Calculated properties

Compound & Space group & Case & experiment & Functional & Remark & Result \\
\hline
amorphous indium-gallium oxide (1:2 In:Ga) & - & O vacancy holding one H (charge 0; with one electron trapped on metals) & - & r2SCAN meta-GGA & not checked against measurements; a learned potential made the glass; such forms are almost never the stable ones; some sites may ionize in a larger cell & average overall EPR linewidth (standard deviation) from In, Ga and H hyperfine interactions for 7 sites 443.6 mT; narrowest overall EPR linewidth (standard deviation) from In, Ga and H hyperfine interactions across 7 sites 145.1 mT; greatest overall electron spin resonance rms line width due to In, Ga and H hyperfine structure among 7 sites 898.6 mT; site-to-site variability (1σ) of the overall EPR envelope width, taken as a standard deviation, from In, Ga and H hyperfine structure (7 sites) 335.7 mT \\
Ta interstitial in a-TiN & - & relaxed from the largest voids, mean over sites & - & r2SCAN meta-GGA & this method missed its lab check; a learned potential made the glass; a lower path may be missing; single hops understate the barrier to diffusion & migration barrier of the lowest-energy single hop, relative to its starting site 2.08 eV; solution energy at the transition state of the lowest-barrier hop (bulk Ta reference) 1.99 eV \\
bare W(110) surface & - & reaction Hf(NMe2)4 → C8H23HfN4* + H* (by C-H scission; Hf(NMe2)4 = tetrakis(dimethylamido)hafnium) at a full inhibitor layer of hexamethyldisilazane (bound by SiMe3(NHSiMe3) → Si2C6H18N* + ½ H2; 2.0 per nm²), 1.48 nm² cell, gas at 10 Pa & - & transition-state theory on rev-vdW-DF2//r²SCAN+rVV10 & not checked against measurements; an unconfirmed saddle; the inhibitors move aside, over an unknown barrier; with estimated vibrations & log10 of the forward rate constant from the adsorbed state (s⁻¹) at 250 °C -3.1 \\
surface reaction RuO(C$_{2}$H$_{5}$)F$_{3}$_ads → RuOF$_{3}$_ads + C$_{2}$H$_{5}$_ads over Ru(0001) & - & - & - & r²SCAN+rVV10//rev-vdW-DF2 & the same calculation in rev-vdW-DF2 missed its lab check; further bonds break past the saddle & energy barrier for the surface reaction from the adsorbed initial state 0.60 eV \\
fluorinated α-Al2O3(0001), with 15.3 F per nm² & - & reaction Al* + 3 F* + 2 HCl(g) → Al vacancy + AlFCl2(g) + 2 HF(g) at a top Al atom (originally bonded to 3 O and 3 F), 1.37 nm² cell & - & RPBE//r²SCAN+rVV10 & r2SCAN+rVV10 missed its lab check on which materials etch & overall reaction energy, normalized per atom removed 2.85 eV \\
SiO$_{2}$ on (001) silicon (model 3) & - & Si dangling bond (backed by three Si, a centre of the Pb family) with added F near the interface, 0.9 Å into the Si from interface 1 & - & HISS & one site in one model; shallow levels aren't counted; a lower structure may be missing & thermodynamically stable charge state across the entire band gap of Si 0.00 e \\
the aqueous cleavage of the Si-O bond of Si(OSiH3)3-OH (a cluster model of SiO2) by H3PO4 & - & 3 further explicit waters, etchant at 1 mol/L, an alternative to the lowest path found, associative path & - & ωB97M-V/C-PCM//B3LYP-D4 & this method missed its lab check & ΔG‡ at 25 °C (maximum rise in G from the reactants or any prior minimum) 76.1 kJ/mol \\
low quartz (silica) & - & Si-site vanadium, charge -1, spin 1, about C2 symmetry, nucleus: O with 2 Si at 1.61 to 1.63 Å, 4.04 Å from the atom with the most spin, mean of 2 alike & - & PBEsol on HSE06 geometries & - & ¹⁷O A$_{iso}$ -0.61 MHz; axial component of the ¹⁷O hyperfine tensor, (A∥ − A$_{iso}$)/2 -0.22 MHz; ¹⁷O nuclear quadrupole coupling e²Qq/h -4.91 MHz; N↑ − N↓ in the atom's Voronoi cell 0.001 electrons \\
adsorbed OH on Al-terminated RuAl(100) carrying 20.5 pre-adsorbed O per nm² & - & 1.07 nm² cell & - & r²SCAN+rVV10//rev-vdW-DF2 & the same calculation in rev-vdW-DF2 missed its lab check on clean surfaces; the surface itself rearranges; the layer rearranges into a higher form than its reference, and a lower one may exist; an adsorbed state may be short-lived; the layer has a lower arrangement that the search missed; may include a further rebuilding of the surface & formation energy ΔE$_{f}$ with respect to gaseous H$_{2}$O and H$_{2}$ -3.08 eV; coverage-induced change in adsorption energy from the clean surface (positive if weaker) -1.73 eV \\
InGaZnO$_{4}$ quenched into the amorphous state at 270 K ps⁻¹ & - & O atom (bonded to 1 In and 2 Ga; 2.53 Å from the defect) at an O vacancy holding one H (charge +1; as H on metal; the missing O was bonded to 1 In, 1 Ga and 1 Zn; nearest metals Ga at 2.0 Å, In at 2.1 Å, Zn at 2.7 Å, In at 3.1 Å and Ga at 3.4 Å) & - & LAK on r²SCAN geometries & such values missed their lab check; a learned potential made the glass; the sign means little, as η is near 1 & ¹⁷O QCC (C_Q) -5.02 MHz \\
monoclinic Al$_{7}$InN$_{8}$ & #8 & In-site Ag, an ordered alloy & - & r²SCAN with HSE06 band edges + a polaron self-interaction correction & such peaks were too low in GaN & luminescence peak if a centre of charge -1 captures an electron radiatively 1.20 eV \\
gas-phase dissociation TaCl4(NHMe) → TaCl3(NHMe) + Cl & - & - & - & B2GP-PLYP-D3(BJ)//ωB97X-D3(BJ) & not checked against measurements & BDE at 0 K 3.96 eV \\
4H-silicon carbide & - & interstitial H atom, 4H polytype, charge -1, C3v symmetry, local vibrational mode: the 2nd highest of 2, 2-fold degenerate & - & r2SCAN meta-GGA & - & kinetic energy distribution (KED) fraction for the H atom in the defect 0.94 \\
the gas-phase ion-pair formation e⁻ + ZnCl(NMe2) → ZnCl⁻ + NMe2⁺ + e⁻ & - & - & - & r²SCAN-D4//ωB97X-D3(BJ) & not checked against measurements; a ground state's spin is unsure; the ion is taken intact, though it has a lower isomer & thermochemical threshold at 0 K 9.18 eV \\
N* on clean rutile SnO$_{2}$(110) & - & coverage 0.78 per nm² & - & RPBE-D3//r²SCAN+rVV10 & not checked against measurements; the gap nearly closes, so it's sensitive to the cell and method; depends on the slab's thickness; at best metastable, as a reacted form is lower in r2SCAN+rVV10 & adsorbate binding energy E$_{b}$ (more negative = stronger binding) -1.90 eV; adsorption energy per half N$_{2}$ molecule consumed, free N$_{2}$ as reference 3.16 eV \\
gaseous Si(NMe2)(OMe)2⁻ & - & singlet, anion of: (dimethylamido)dimethoxosilicon & - & ωB97X-D3(BJ) & - & zero point energy (ZPE) 4.511 eV \\
amorphous Si$_{3}$N$_{4}$ surface with 4.3 NH$_{2}$ nm⁻² and 4.3 NH nm⁻² & - & reaction N-[C2H6ClSi]* + Hf(NMe2)4 → N-Hf(NMe2)3* + [C2H6ClSi]NMe2 (Hf(NMe2)4 = tetrakis(dimethylamido)hafnium) at a full inhibitor layer of dichlorodimethylsilane (bound by SiMe2Cl2 + H* → SiC2H6Cl* + HCl; 2.6 per nm²), less one molecule per cell,, 1.16 nm² cell, gas at 10 Pa & - & transition-state theory on ωB97M-V//r²SCAN+rVV10 & not checked against measurements; a higher saddle may lie on the way; an unconfirmed saddle; its edge-sharing tetrahedra may be unusually reactive; one patch of a glass that a learned potential made; the slab has a lower form; with estimated vibrations & log₁₀ of the net reaction rate per surface site (s⁻¹) at 150 °C, side reactions ignored -28.6; log₁₀ of the net reaction rate per surface site (s⁻¹) at 250 °C, side reactions ignored -24.3; log₁₀ of the net reaction rate per surface site (s⁻¹) at 350 °C, side reactions ignored -21.4 \\
gas-phase protolysis Ru(EtCp)(dmpd) + N2H4 → Ru(NH2NH)(EtCp) + Hdmpd & - & Hdmpd: 2,4-dimethyl-1,3-pentadiene, dmpd: 2,4-dimethylpentadienyl & - & ωB97M-V//ωB97X-D3(BJ) & - & Eckart transmission coefficient for the highest-energy transition state at 100 °C 1; Eckart transmission coefficient for the highest-energy transition state at 200 °C 1; Eckart transmission coefficient for the highest-energy transition state at 300 °C 1; Eckart transmission coefficient for the highest-energy transition state at 400 °C 1 \\
perovskite compound SrCeO$_{3}$ & - & stress-free, space group Pnma, pseudocubic axes a ≤ b ≤ c & - & DFT-LDA & not checked against measurements & mean angle subtended at a shared anion by adjacent octahedral cations 144.1 deg; maximum lattice angle deviation from 90° 1.6 deg \\
surface reaction CNH_ads → NH_ads + C$_{ads}$ over Cu(111) & - & - & - & RPBE//rev-vdW-DF2 & - & energy barrier for the surface reaction from the adsorbed initial state 2.98 eV \\
ZrO$_{2}$ glass & - & reaction Zr-O + H2O → Zr-OH + H-O of one molecule with one Zr-O bond, at one 1.99 Å bond picked for a low transition state, with the attacked Zr bonded to 6 O, and the leaving O to 2 Zr at an angle of 119° to the bond, in the product & - & r²SCAN+rVV10 & a learned potential made the glass; other bonds change too; the attacked bond doesn't fully break & attacked-Zr Bader charge 2.64 e; Bader effective charge of the departing O atom -1.33 e; Bader effective charge of the O atom originating from the molecule -1.32 e; Bader charge on the transferred H atom 0.64 e \\
the gas-phase dissociative ionization e⁻ + CH2 → CH + H⁺ + 2 e⁻ & - & - & - & CCSD(T)//ωB97X-D3(BJ) & not checked against measurements & thermochemical threshold at 0 K 17.88 eV \\
SrPd5 & P6/mmm & - & a = 5.411, c = 4.416 Å (diffraction) & DFT (PBEsol) & - & lattice constant a 5.3582 angstrom; c-axis length 4.3613 angstrom \\
F* on Rh(211) & - & - & - & optB88-vdW//rev-vdW-DF2 & the same calculation in rev-vdW-DF2 missed its lab check on binding energies & adsorption free energy in the harmonic approximation at 200 °C and 10 Pa -3.28 eV; adsorption free energy in the harmonic approximation at 300 °C and 10 Pa -3.07 eV; adsorption free energy in the harmonic approximation at 400 °C and 10 Pa -2.87 eV \\